Calculated properties

Cd2TeS [R3m, no. 160] | r2SCAN+rVV10 | κ_L along the highest-κ direction at 300 K (r2SCAN, BTE): 3.72 W m⁻¹ K⁻¹
Ru2SeS3 [R-3, no. 148], temperature: 300 | r2SCAN+rVV10 | κ_L along the highest-κ direction at 300 K (r2SCAN, BTE): 19.22 W m⁻¹ K⁻¹ | average LTC at 300 K excluding isotope scattering, from r2SCAN Boltzmann transport calculations: 19.74 W m⁻¹ K⁻¹ | 4-phonon to total scattering rate ratio for heat-carrying modes (phonon BTE, r2SCAN, 300 K): 2.1 % | phonon MFP at 50% of cumulative κ_L at 300 K from the Boltzmann transport equation with r2SCAN: 82.7 nm | a-axis lattice thermal conductivity at 300 K (r2SCAN, phonon BTE): 19.22 W m⁻¹ K⁻¹ | lattice thermal cond. κ_latt ∥ b (T = 300 K, r2SCAN, Boltzmann eq.): 19.22 W m⁻¹ K⁻¹
K2Mg3SiP4 [C222, no. 21] | r2SCAN meta-GGA | κ_L along the highest-κ direction at 300 K (r2SCAN, BTE): 2.50 W m⁻¹ K⁻¹
AgMg2InTe4 [I-42m], temperature: 300 | r2SCAN meta-GGA | κ_L along the highest-κ direction at 300 K (r2SCAN, BTE): 2.84 W m⁻¹ K⁻¹ | average LTC at 300 K excluding isotope scattering, from r2SCAN Boltzmann transport calculations: 2.82 W m⁻¹ K⁻¹ | 4-phonon to total scattering rate ratio for heat-carrying modes (phonon BTE, r2SCAN, 300 K): 27.7 % | phonon MFP at 50% of cumulative κ_L at 300 K from the Boltzmann transport equation with r2SCAN: 98.5 nm | a-axis lattice thermal conductivity at 300 K (r2SCAN, phonon BTE): 2.84 W m⁻¹ K⁻¹ | lattice thermal cond. κ_latt ∥ b (T = 300 K, r2SCAN, Boltzmann eq.): 2.84 W m⁻¹ K⁻¹
ZrGe2O6 [P-31m] | r2SCAN+rVV10 | κ_L along the highest-κ direction at 300 K (r2SCAN, BTE): 19.15 W m⁻¹ K⁻¹
Mg3MoN4 [Pmn21, no. 31] | r2SCAN+rVV10 | κ_L along the highest-κ direction at 300 K (r2SCAN, BTE): 43.67 W m⁻¹ K⁻¹ | increase in lattice thermal conductivity on isotopic purification at 300 K (dispersion-corrected r2SCAN): 8.0 %
Ba3SrZn2W2O12 [R3m, no. 160] | r2SCAN meta-GGA | κ_L along the highest-κ direction at 300 K (r2SCAN, BTE): 2.34 W m⁻¹ K⁻¹
zinc-blende ZnO | r2SCAN meta-GGA | κ_L along the highest-κ direction at 300 K (r2SCAN, BTE): 53.11 W m⁻¹ K⁻¹
2H-SiC [P63mc] | r2SCAN meta-GGA | κ_L along the highest-κ direction at 300 K (r2SCAN, BTE): 501.60 W m⁻¹ K⁻¹
potassium aluminium tetrafluoride [P21/m, no. 11] | r2SCAN meta-GGA | κ_L along the highest-κ direction at 300 K (r2SCAN, BTE): 5.09 W m⁻¹ K⁻¹
orthorhombic Sr2Si [Pnma] | r2SCAN meta-GGA | κ_L along the highest-κ direction at 300 K (r2SCAN, BTE): 1.65 W m⁻¹ K⁻¹
Cu2ZnSiTe2S2 [P1, no. 1], temperature: 300 | r2SCAN meta-GGA | κ_L along the highest-κ direction at 300 K (r2SCAN, BTE): 6.09 W m⁻¹ K⁻¹ | average LTC at 300 K excluding isotope scattering, from r2SCAN Boltzmann transport calculations: 5.92 W m⁻¹ K⁻¹ | 4-phonon to total scattering rate ratio for heat-carrying modes (phonon BTE, r2SCAN, 300 K): 11.0 % | phonon MFP at 50% of cumulative κ_L at 300 K from the Boltzmann transport equation with r2SCAN: 133.2 nm | a-axis lattice thermal conductivity at 300 K (r2SCAN, phonon BTE): 5.84 W m⁻¹ K⁻¹ | lattice thermal cond. κ_latt ∥ b (T = 300 K, r2SCAN, Boltzmann eq.): 5.73 W m⁻¹ K⁻¹
Sr3Se2S [Cc, no. 9] | r2SCAN+rVV10 | κ_L along the highest-κ direction at 300 K (r2SCAN, BTE): 2.54 W m⁻¹ K⁻¹
MgScAlO4 [P2/m, no. 10], temperature: 300 | r2SCAN meta-GGA | κ_L along the highest-κ direction at 300 K (r2SCAN, BTE): 17.31 W m⁻¹ K⁻¹ | average LTC at 300 K excluding isotope scattering, from r2SCAN Boltzmann transport calculations: 13.98 W m⁻¹ K⁻¹ | 4-phonon to total scattering rate ratio for heat-carrying modes (phonon BTE, r2SCAN, 300 K): 5.2 % | phonon MFP at 50% of cumulative κ_L at 300 K from the Boltzmann transport equation with r2SCAN: 47.0 nm | a-axis lattice thermal conductivity at 300 K (r2SCAN, phonon BTE): 13.61 W m⁻¹ K⁻¹ | lattice thermal cond. κ_latt ∥ b (T = 300 K, r2SCAN, Boltzmann eq.): 17.31 W m⁻¹ K⁻¹; vs lab value: MgScAlO4 (R-3m): thermal conductivity = 6.2 W/(m K) (295 K, dc heated bar)
NaInSi2O6 [C2/c] | r2SCAN meta-GGA | κ_L along the highest-κ direction at 300 K (r2SCAN, BTE): 6.49 W m⁻¹ K⁻¹
SrZnAs2O7 [P21/c, no. 14] | r2SCAN meta-GGA | κ_L along the highest-κ direction at 300 K (r2SCAN, BTE): 2.56 W m⁻¹ K⁻¹